Computed values

GFN1-xTB (tight binding) gives SiGe (space group No. 44) a volume of 23.1 Å^3/atom.

PET-OMat-S (machine-learned potential) predicts that Al4Ni2W3 (space group No. 21) (7.5 GPa) has a volume of 13.8 Å^3/atom.

SevenNet-0 (machine-learned potential) predicts that MgZn3S4 (space group Pmm2) (+1% biaxial strain in the (001) plane) has a volume of 21.1 Å^3/atom.

GGA-PBE gives Ruddlesden-Popper TiSr2O4 (space group No. 139) a volume of 14.0 Å^3/atom. Experimentally, it has a volume of 13.58 Å³/atom (diffraction).

GGA-PBE gives NiFeZnO4 (space group No. 74) ((100) biaxial strain, ε = +1%) a volume of 10.2 Å^3/atom.

GGA-PBE predicts that Zn2Mg3O5 (space group No. 12) has a volume of 9.8 Å^3/atom.

PET-OMat-S (machine-learned potential) predicts that SnNiLa2O6 (space group No. 123) (6 GPa) has a volume of 12.6 Å^3/atom.

CHGNet 0.3.0 (machine-learned potential) predicts that Al2Cu (space group P-3m1) has a volume of 14.8 Å^3/atom. Experiment gives Al2Cu (I4/mcm) a volume of 14.96 Å³/atom (diffraction).

MACE-MPA-0+D3(BJ) (machine-learned potential) gives HfAl2SrO6 (space group No. 123) a volume of 10.1 Å^3/atom.

GGA-PBEsol predicts that InAl2Bi3 (space group P3m1) has a volume of 33.9 Å^3/atom.

PET-OMat-S (machine-learned potential) gives PbAs2O6 (space group No. 162) (10 GPa) a volume of 12.3 Å^3/atom.

GGA-PBEsol predicts that Lu2YLaO6 (space group No. 6) (ε_[100] = -1%, uniaxial) has a volume of 13.6 Å^3/atom.

GGA-PBE gives ZrCdY2O6 (space group No. 14) (ε_[100] = +3%, uniaxial) a volume of 14.4 Å^3/atom.

GGA-PBE gives Fe2MoB4 (space group No. 71) ((100) biaxial strain, ε = +0.75%) a volume of 8.4 Å^3/atom. In experiments on unstrained Fe2MoB4 (Immm), the volume is 8.47 Å³/atom (diffraction).

MACE-MPA-0 (machine-learned potential) predicts that AlTaO4 (space group Pbcn) (-1.6% biaxial strain in the (010) plane) has a volume of 10.1 Å^3/atom. Experimentally, unstrained AlTaO4 (Pbcn) has a volume of 10.06 Å³/atom (diffraction).

GGA-PBE gives WGeSi2O8 (space group No. 12) a volume of 9.6 Å^3/atom.

LDA gives AuMn (space group No. 221) (ε_[001] = -0.5%, uniaxial) a volume of 15.0 Å^3/atom.

SevenNet-0 (machine-learned potential) predicts that Cu2TiHfGe2 (space group No. 107) has a volume of 15.7 Å^3/atom.

GGA-PBE predicts that P-AlTi3C (2 GPa) has a volume of 14.5 Å^3/atom.

rVV10 gives Sn2CS2 (space group No. 139) a volume of 19.4 Å^3/atom.

GGA-PBE predicts that Fe2Ni (space group P-3m1) (-1% biaxial strain in the (0001) plane) has a volume of 11.3 Å^3/atom.

r²SCAN predicts that Bi5Sb3S12 (space group Pm) has a volume of 25.9 Å^3/atom.

PET-OMAD-S (machine-learned potential) gives Ba2ZrTiO6 (space group P4/mmm) (at 10 GPa) a volume of 12.9 Å^3/atom.

GFN1-xTB (tight binding) predicts that NbWSe4 (space group P-6m2) has a volume of 18.3 Å^3/atom.

GGA-PBE predicts that Zn2MgO3 (space group No. 156) has a volume of 12.3 Å^3/atom.

PET-MAD-S 1.6 (machine-learned potential) gives Al2Ga4N3As3 (space group No. 156) a volume of 16.3 Å^3/atom.

Stillinger-Weber (force field) gives Zn4Te3S (space group No. 215) ((001) biaxial strain, ε = -1.6%) a volume of 25.7 Å^3/atom.

MACE-MPA-0 (machine-learned potential) predicts that Cd5S3Se2 (space group No. 160) has a volume of 27.8 Å^3/atom.

PET-OMat-S (machine-learned potential) predicts that ScLi (space group No. 99) has a volume of 21.8 Å^3/atom.

GGA-PBE predicts that CsCl-type MgPd (space group Pm-3m) has a volume of 16.6 Å^3/atom. In the lab, it shows a volume of 15.19 Å³/atom (diffraction).

GGA-PBEsol gives yavapaiite-type BaGeP2O8 (ε_[100] = -1%, uniaxial) a volume of 13.0 Å^3/atom. In the lab, unstrained BaGeP2O8 (C2/m) shows a volume of 12.95 Å³/atom (293 K, diffraction).

MACE-MPA-0 (machine-learned potential) gives Hf6ZrTaN8 (space group Fmm2) (+1% biaxial strain in the (100) plane) a volume of 11.7 Å^3/atom.